Computed values

| Crystal | Space group | Case | Method | Remark | Result | measured |
|---|---|---|---|---|---|---|
| LaIrP | I4₁md | - | DFT (PBEsol) | - | density of states within about 0.2 eV of the Fermi level 0.609 states/eV per atom | - |
| Hg2Pd3 | C2/m | - | DFT (PBEsol) | - | density of states within about 0.2 eV of the Fermi level 0.412 states/eV per atom; shear modulus (Hill average) 37.10 GPa; Young's modulus (Hill average) 103.0 GPa; Poisson's ratio (Hill average) 0.389; longitudinal speed of sound in a polycrystal 3.746 km/s; transverse speed of sound in a polycrystal 1.597 km/s | - |
| TiIrGe | F-43m | - | PBEsol+SOC | - | density of states within about 0.2 eV of the Fermi level 1.425 states/eV per atom; mean Fermi velocity 2.113 10⁵ m/s | - |
| YCu₂Al₃ | P6/mmm | - | hybrid DFT (HSE06) | - | density of states within about 0.2 eV of the Fermi level 0.217 states/eV per atom; shear modulus (Hill average) 76.00 GPa; Young's modulus (Hill average) 182.2 GPa; elastic constant C11 188.2 GPa; elastic constant C12 46.45 GPa; elastic constant C13 58.28 GPa | - |
| γ′-NbCo₃ | - | - | DFT (LDA) | - | density of states within about 0.2 eV of the Fermi level 1.037 states/eV per atom; mean Fermi velocity 2.607 10⁵ m/s | - |
| Ru₂Co | P-62m | - | hybrid DFT (HSE06) | - | density of states within about 0.2 eV of the Fermi level 0.766 states/eV per atom | - |
| Hf₂Rh₆C | Fm-3m | - | DFT (r2SCAN) | - | density of states within about 0.2 eV of the Fermi level 0.653 states/eV per atom | - |
| BaSbBi | Cmmm | at 4.5 GPa | PBEsol+D3(BJ) | doubtful | density of states within about 0.2 eV of the Fermi level 0.351 states/eV per atom | - |
| LiO₈ | Cm | - | DFT (LDA) | - | density of states within about 0.2 eV of the Fermi level 0.252 states/eV per atom | - |
| Hf₂ZrTiN₄ | Pmmm | - | DFT (r2SCAN) | - | density of states within about 0.2 eV of the Fermi level 0.353 states/eV per atom | - |
| Zn₄Si | I-42m | on the lattice of Au4Si | SOGGA | - | density of states within about 0.2 eV of the Fermi level 0.346 states/eV per atom; Drude plasma energy (mean over directions) 7.723 eV; Drude plasma energy (in the basal plane) 7.225 eV; Drude plasma energy (along c) 8.632 eV; resistivity times mean free path, ρλ (mean over directions) 9.270 10⁻¹⁶ Ω m²; resistivity times mean free path, ρλ (in the basal plane) 10.61 10⁻¹⁶ Ω m² | - |
| W₃MoC₂Si₂ | P3m1 | - | PBEsol+SOC | - | density of states within about 0.2 eV of the Fermi level 0.539 states/eV per atom | - |
| Mn₂CoSn | F-43m | +2% biaxial strain in the (111) plane | WC | - | density of states within about 0.2 eV of the Fermi level 1.229 states/eV per atom; mean Fermi velocity 2.197 10⁵ m/s | - |
| Sc₂TeS | R3m | -1% biaxial strain in the (11-20) plane | hybrid DFT (HSE06) | doubtful: the average over energy may be far from the value at the Fermi level itself, and can even change the other way | density of states within about 0.2 eV of the Fermi level 0.150 states/eV per atom | - |
| TaRu₂Ag | I-4m2 | - | DFT (PBEsol) | - | density of states within about 0.2 eV of the Fermi level 1.232 states/eV per atom; mean Fermi velocity 2.259 10⁵ m/s; shear modulus (Hill average) 98.77 GPa; Young's modulus (Hill average) 262.4 GPa; elastic constant C11 322.4 GPa; elastic constant C12 252.7 GPa | - |
| ZrRh₂Li | P4/mmm | +1.2% shear strain between [110] and [001] | DFT (PBEsol) | - | density of states within about 0.2 eV of the Fermi level 0.455 states/eV per atom; mean Fermi velocity 5.025 10⁵ m/s; energy relative to the unstrained cell 0.476 meV/atom; shear stress 0.866 GPa | - |
| TiAl₂ | P6/mmm | - | hybrid DFT (HSE06) | - | density of states within about 0.2 eV of the Fermi level 0.615 states/eV per atom; mean Fermi velocity 3.979 10⁵ m/s | - |
| Rh₃Al | P6₃/mmc | on the lattice of Rh3In | r²SCAN+SOC | - | density of states within about 0.2 eV of the Fermi level 0.794 states/eV per atom | - |
| TiTa₂Nb₅ | I4/mmm | - | r²SCAN+SOC | - | density of states within about 0.2 eV of the Fermi level 1.539 states/eV per atom | - |
| Ti₂MoAl | P4₂/mmc | - | HSEsol | - | density of states within about 0.2 eV of the Fermi level 1.052 states/eV per atom | - |
| SrAu₂MgGe | Imm2 | - | DFT (PBEsol) | - | density of states within about 0.2 eV of the Fermi level 0.466 states/eV per atom; shear modulus (Hill average) 22.81 GPa; Young's modulus (Hill average) 61.74 GPa; Drude plasma energy (mean over directions) 5.192 eV; resistivity times mean free path, ρλ (mean over directions) 13.17 10⁻¹⁶ Ω m²; Poisson's ratio (Hill average) 0.353 | - |
| tetragonal Pt₂Si | - | - | DFT (r2SCAN) | - | density of states within about 0.2 eV of the Fermi level 0.320 states/eV per atom; mean Fermi velocity 8.283 10⁵ m/s | - |
| SrMgRh₂Ge₂ | P-3m1 | - | BEEF-vdW | - | density of states within about 0.2 eV of the Fermi level 0.557 states/eV per atom | - |
| Mn₃ZnC | Pm-3m | - | BLYP | - | density of states within about 0.2 eV of the Fermi level 0.614 states/eV per atom; spin polarisation near the Fermi level -63.07 %; largest spin moment on one atom 2.453 μB | ordered moment = 1.3 μB (powder, for Mn, 295 K, neutron diffraction) |